DFT results

compound  symmetry  case  method  remark  result  experiment
ZrNbRe2  P4/mmm, tetragonal  strained +2.25% in shear between [100] and [001]  HSEsol  -  min. optical phonon freq. at Γ (imag. as negative) 129.9 cm-1  -
Pt8NiAg  P2/m, monoclinic  -  PBEsol  -  ΔE_mix vs. R-3m Pt4Ni and R-3m Pt4Ag 27.21 meV/atom; Poisson's ratio (Voigt–Reuss–Hill average) 0.370; longitudinal wave velocity of the polycrystalline aggregate 4.289 km/s; transverse acoustic velocity vT in polycrystalline form 1.946 km/s; Debye temperature from elastic constants 266.2 K  -
Ba3Sc2Cu2O5S2  I4/mmm, tetragonal  -0.75% uniaxial strain parallel to [001]  HSE06  -  computed bandgap energy 3.0 eV  unstrained Ba3Sc2Cu2O5S2 (I4/mmm): band gap = 3.27 eV (powder, diffuse reflectance)
Cd3WN4  I-42m  -  EV93  -  computed bandgap energy 1.3 eV  -
silicon phosphide  P-3m1, trigonal  -  rev-vdW-DF2  -  computed lowest direct bandgap 1.875 eV  SiP (Cmc21): band gap = 1.71 eV
cotunnite-type magnesium hydride  -  -  r²SCAN  -  average volume per atom 8 Å3/atom  MgH2 (P42/mnm): volume = 10.27 Å³/atom (diffraction)
Zr2Pt2S2Te5Se  Cm  -  MS-PBEl  doubtful: it includes the strain energy of another functional's geometry  ΔE_mix vs. Pm ZrPtSSe3 and Pm ZrPtSTe3 23.30 meV/atom  -
K2NaAgF6  Fm-3m, cubic  -  MS1  doubtful: a missing or small moment may come from starting with too little spin, or none  N(E) within ~0.2 eV of EF 0.914 states/eV per atom  -
CaMg2CdO4  Cmmm, orthorhombic  -1.5% biaxial strain parallel to (001)  DD-RSH-CAM  -  computed lowest direct bandgap 6.087 eV  -
CdGa2SnAs4  I-42m, tetragonal  -  MACE-MPA-0 (machine-learned potential)  without LO-TO splitting  ω_max(Γ) 222 cm-1  -
ScYN2  P4/nmm, tetragonal  -  LMBJ  -  hole conductivity effective mass (directional harmonic mean) 0.408 m_0  -
Cs3AgBr4  Pm-3m  -  LDA  -  effective mass of electrons 0.31 m_0  -
Cd4S2SeTe  C2/m  -  r²SCAN  -  average volume per atom 23 Å3/atom  -
AuNi3  Pm-3m, cubic  -  PET-OMat-S (machine-learned potential)  -  average volume per atom 13 Å3/atom  -
In5AlP2As4  R3  -  MACE-MPA-0 (machine-learned potential)  -  Debye temperature from elastic constants 253.8 K  -
Sn3PbSi2  Imm2  -  HSE06  -  enthalpy of formation 0.2 eV per atom  -
Bi2Ge2O7  C2/m, monoclinic  -  MACE-MPA-0 (machine-learned potential)  without LO-TO splitting  ω_max(Γ) 834 cm-1  -
IrPt  P4/mmm, tetragonal  -  r²SCAN  doubtful  average vF 4.347 10⁵ m/s  -
zinc-blende AlP  F-43m  +1% uniaxial strain along [110]  PET-OMAD-S (machine-learned potential)  -  energy relative to the unstrained structure 0.666 meV/atom; applied uniaxial stress (σ > 0 for tension) 1.089 GPa  -
CaGaN  P4/nmm, tetragonal  -  vdW-DF3-opt2  -  computed bandgap energy 0.0 eV  -
Nb2GaB  Cm, monoclinic  -  PBEsol  -  average volume per atom 15 Å3/atom  -
Ta3MnRh4  I4/mmm, tetragonal  -  PBEsol  without LO-TO splitting  ω_max(Γ) 233 cm-1  -
Sr3NiO4  R-3c  -  SOGGA  -  largest local spin magnetic moment μ_spin 1.252 μB  -
HgAu5Cu2  I4/mmm, tetragonal  -  HSE06  -  average volume per atom 17 Å3/atom  -